Calculated properties

Task: estimate the PBE result for HfZrO4 [I-4m2].
Answer: static relative permittivity 15
In the lab, Hf0.5Zr0.5O2 (alloy, Pca21) shows a static permittivity of 36 (10 nm film, 1 kHz, zero bias, oxygen-rich (10 s ozone dose), ferroelectric, small-signal capacitance).

Task: estimate the WC result for trigonal Au2PbSnO4 [P-3m1].
Answer: density of states N(E) averaged over approximately E_F ± 0.2 eV 0.351 states/eV per atom

Task: estimate the PBEsol result for tetragonal ordered Zr0.75Ti0.25O2 [P4/mmm].
Answer: directionally averaged hole effective mass (harmonic mean) 0.636 mₑ

Q: What does vdW-DF-cx give for monoclinic SnPtS4 [P2/m]?
A: The mean atomic volume is 20 Å^3/atom.

Task: estimate the r²SCAN+D3(BJ) result for monoclinic InGa5S6 [Cm].
Answer: computed VBM–CBM gap 1.9 eV

Q: What does PBEsol give for cubic Cu4Sn4AsP3 [P-43m]?
A: The density of states N(E) averaged over approximately E_F ± 0.4 eV is 0.295 states/eV per atom.

Q: What does PBE+D3(BJ) give for NbMoS3Se [P3m1]?
A: The mean atomic volume is 18 Å^3/atom.

Task: estimate the WC result for rhombohedral CsLiClBr [R3m] (at p = 1.5 GPa).
Answer: computed minimum direct band gap 4.130 eV

Task: estimate the PBEsol result for rhombohedral ordered Hf0.25Zr0.75O2 [R-3m].
Answer: electron effective mass 0.80 mₑ

Q: What does MACE-MPA-0 (machine-learned potential) give for orthorhombic Ti2WMoSi4 [Pmm2] (biaxial ε_∥ = -1.5%, (001) plane) (remark: doubtful: it relaxed to a cell whose proportions differ from the given one's by over 8%)?
A: The mean atomic volume is 14 Å^3/atom.

Task: estimate the RPBE result for cubic Fe [Im-3m] (initial structure: Fmmm).
Answer: mean atomic volume 12 Å^3/atom
In the lab, Fe (Im-3m) shows a volume of 11.73 Å³/atom (diffraction).

Task: estimate the PBEsol result for a sheet of GaSbTe3 (remark: doubtful).
Answer: work function 4.7 eV

Task: estimate the revTPSS result for monoclinic WO3 [P21/c] (-0.8% strain applied along the [001] axis) (remark: doubtful: the cells may differ in a second way, such as a distortion that only some of them made, so their differences needn't come from the stated change).
Answer: directionally averaged hole effective mass (harmonic mean) 1.672 mₑ

Q: What does PBEsol give for kyawthuite (BiSbO4) [C2/c] (+2% biaxial strain in the (001) plane)?
A: The lowest optical phonon frequency at Γ (imaginary shown as negative) is 46.55 cm^-1, the direction-averaged optical dielectric constant is 5.658 and the orientationally averaged refractive index in the long-wavelength limit is 2.379.

Task: estimate the PBE result for SnGeBi4Te8 [C2/m] (-2.25% biaxial strain in the (001) plane, other dimensions held).
Answer: average nearest-neighbor distance ⟨d_NN⟩ 3.030 angstrom, minimum first-shell distance around Te 2.962 angstrom and largest Te–ligand distance in the first coordination shell 3.350 angstrom

Task: estimate the PBE result for rhombohedral CdZnC2S6 [R-3].
Answer: computed VBM–CBM gap 0.6 eV

Task: estimate the PBEsol result for hexagonal Au2In [P63/mmc].
Answer: mean atomic volume 19 Å^3/atom

Task: estimate the optB88-vdW result for cubic TaV2 [Fd-3m] (at the lattice parameters of ZrV2).
Answer: computed VBM–CBM gap 0.0 eV
Measurements on unstrained TaV2 (C-15, Fd-3m) find a band gap of 0 eV (a metal, no gap).

Q: What does revPBE give for hexagonal LuNi5 [P6/mmm] (biaxial ε_∥ = +1.2%, (11-20) plane)?
A: The net spin moment is 0.2 Bohr magnetons per atom.

Task: estimate the PBEsol result for trigonal ordered Ge0.875Si0.125 [P3m1] (-1.5% strain applied along the [11-20] axis).
Answer: E_strain 2.168 meV/atom and uniaxial stress (tension positive) -2.040 GPa

Q: What does PBE give for tetragonal ordered Sn0.5Ge0.5S [P4/mmm]?
A: The G_H is 36.64 GPa, the VRH-averaged elastic modulus E is 90.73 GPa, the single-crystal elastic constant C11 is 104.0 GPa, the single-crystal elastic constant C12 is 53.95 GPa, the single-crystal elastic constant C13 is 14.77 GPa and the single-crystal elastic constant C33 is 144.7 GPa.

Task: estimate the GLLB-SC result for trigonal HfSnS2Se2 [P3m1] (biaxial ε_∥ = -4.5%, (0001) plane).
Answer: electron effective mass 0.42 mₑ

Q: What does PBEsol give for monoclinic CsSrI3 [Cm]?
A: The electron effective mass is 0.33 mₑ.

Task: estimate the SevenNet-0 (machine-learned potential) result for monoclinic CoPtNi3Al3 [Pm].
Answer: bulk modulus B 170 GPa

Q: What does mBJ give for trigonal GaAlBN3 [P3m1] (at p = 10 GPa)?
A: The computed VBM–CBM gap is 4.2 eV.

Task: estimate the PBEsol result for orthorhombic MnFePtNi5 [Amm2].
Answer: density of states N(E) averaged over approximately E_F ± 0.4 eV 0.847 states/eV per atom, spin polarisation near the Fermi level -18.48 % and largest on-site spin moment 3.288 μB

Q: What does LDA give for hexagonal ZrSeTe [P-6m2] (remark: doubtful)?
A: The density of states N(E) averaged over approximately E_F ± 0.2 eV is 0.405 states/eV per atom.

Task: estimate the PBEsol result for Tl3AsSe3 [R3m] (+0.75% shear strain between [1-100] and [11-20]).
Answer: E_strain 0.041 meV/atom and tangential stress 0.069 GPa

Q: What does PBEsol give for Li2MnF6 [P42/mnm]?
A: The calculated density is 3.294 g/cm3, the average nearest-neighbor distance ⟨d_NN⟩ is 1.857 angstrom, the lattice constant a is 4.578 angstrom, the unit-cell edge length c is 8.794 angstrom and the shortest Mn–X distance (X any atom) is 1.812 angstrom.

Q: What does MACE-MPA-0+D3(BJ) (machine-learned potential) give for trigonal ZrSSe [P3m1]?
A: The G_H is 22.56 GPa, the VRH-averaged elastic modulus E is 55.78 GPa, the single-crystal elastic constant C11 is 126.8 GPa, the single-crystal elastic constant C12 is 22.84 GPa, the single-crystal elastic constant C13 is 8.14 GPa and the single-crystal elastic constant C33 is 39.20 GPa.

Task: estimate the LDA result for tetragonal CaFCl [P4/nmm] (biaxial ε_∥ = -0.75%, (001) plane).
Answer: static relative permittivity 9

Q: What does GW (G0W0 from PBE) give for rhombohedral GaAlO3 [R32]?
A: The computed minimum direct band gap is 6.479 eV.
Measurements on GaAlO3 (alloy, R-3c) find a band gap of 6.45 eV (film, XPS energy-loss onset).